{"formula": "LiLaSe2", "sg": "P-3m1", "xc": "PET-OMAD-S (machine-learned potential)", "bulk modulus [GPa]": 30}
{"formula": "Hf2CoPdGe2", "sg": "P3m1", "xc": "MACE-MPA-0 (machine-learned potential)", "bulk modulus [GPa]": 140}
{"formula": "Ba2Ni3Ga", "sg": "Pmm2", "xc": "HSE06", "bulk modulus [GPa]": 51}
{"formula": "Lu3Si2N3O4", "sg": "I-4m2", "xc": "PBEsol", "bulk modulus [GPa]": 233}
{"formula": "Ga5Al2SbAs6", "sg": "R3m", "xc": "PBEsol", "bulk modulus [GPa]": 66}
{"formula": "Sc3AgGa2", "sg": "P4/mmm", "xc": "PET-OMAD-S (machine-learned potential)", "bulk modulus [GPa]": 82}
{"formula": "W5NbRh2", "sg": "P-4m2", "xc": "PBEsol", "bulk modulus [GPa]": 296}
{"formula": "HfPtZn", "sg": "P-62m", "xc": "HSE06", "bulk modulus [GPa]": 163}
{"formula": "MgHgS2", "sg": "R3m", "xc": "PET-OMAD-S (machine-learned potential)", "bulk modulus [GPa]": 57}
{"formula": "AlHf4N4", "sg": "I4/m", "xc": "PBEsol", "bulk modulus [GPa]": 213}
{"formula": "Ba4AuGa", "sg": "P4/mmm", "xc": "PBEsol", "bulk modulus [GPa]": 17}
{"formula": "KAlPH", "sg": "P6_3mc", "xc": "PET-OMat-S (machine-learned potential)", "bulk modulus [GPa]": 39}
{"formula": "Sr2Ru4Si3Ge", "sg": "Amm2", "xc": "PBEsol", "remark": "doubtful: it relaxed to a cell whose proportions differ from the given one's by over 8%", "bulk modulus [GPa]": 92}
{"formula": "Ca3MgO", "sg": "Pm-3m", "xc": "SevenNet-l3i5 (machine-learned potential)", "bulk modulus [GPa]": 31}
{"formula": "YCuTe2", "sg": "P-3m1", "xc": "PBEsol", "bulk modulus [GPa]": 63}
{"formula": "LiMn2GaO4", "sg": "I-42m", "xc": "PBEsol", "remark": "not the ground state", "bulk modulus [GPa]": 103}
{"formula": "HfSn3S6Se2", "sg": "C2/m", "xc": "PBEsol", "bulk modulus [GPa]": 39}
{"formula": "NaRb2TlBr6", "sg": "R-3", "xc": "SevenNet-0 (machine-learned potential)", "remark": "doubtful: the cell is unstable against strain in DFT", "bulk modulus [GPa]": 14}
{"formula": "LaAuO", "sg": "P4/nmm", "xc": "LDA", "bulk modulus [GPa]": 92}
{"formula": "TaWMo2Si8", "sg": "Pmmm", "xc": "PET-OMat-S (machine-learned potential)", "bulk modulus [GPa]": 199}
{"formula": "ScSi2NbO8", "sg": "I-4m2", "xc": "PET-OMat-S (machine-learned potential)", "bulk modulus [GPa]": 207}
{"formula": "Cs3Br2I", "sg": "P-3m1", "xc": "PBEsol", "bulk modulus [GPa]": 12}
{"formula": "Cd2Hg2ZnSe5", "sg": "Cm", "xc": "Stillinger-Weber (force field)", "bulk modulus [GPa]": 55}
{"formula": "MoP", "sg": "P-6m2", "xc": "PBEsol", "bulk modulus [GPa]": 238, "measured": "bulk modulus = 213 GPa (WC-type hexagonal, powder, 300 K, high-pressure synchrotron XRD)"}
{"formula": "KGaO2", "sg": "P63/mmc", "xc": "LDA", "bulk modulus [GPa]": 132}
{"formula": "Ga2SSe2", "sg": "Imm2", "xc": "PBEsol", "bulk modulus [GPa]": 32}
{"formula": "BeCdSi2P4", "sg": "I-4", "xc": "PET-MAD-S 1.6 (machine-learned potential)", "bulk modulus [GPa]": 85}
{"formula": "SnSi5C2", "sg": "Amm2", "xc": "GFN1-xTB (tight binding)", "remark": "doubtful: it relaxed to a cell whose proportions differ from the given one's by over 8%", "bulk modulus [GPa]": 133}
{"formula": "Ru3Cu2Al5", "sg": "P4/mmm", "xc": "MACE-MPA-0 (machine-learned potential)", "bulk modulus [GPa]": 157}
{"formula": "Nb4TaTi3Si4", "sg": "C2/m", "xc": "PET-OMat-S (machine-learned potential)", "bulk modulus [GPa]": 166}
{"formula": "LaCu2Al", "sg": "P6_3/mmc", "xc": "PBEsol", "bulk modulus [GPa]": 78}
{"formula": "CaPtWO6", "sg": "P312", "xc": "LDA", "bulk modulus [GPa]": 118}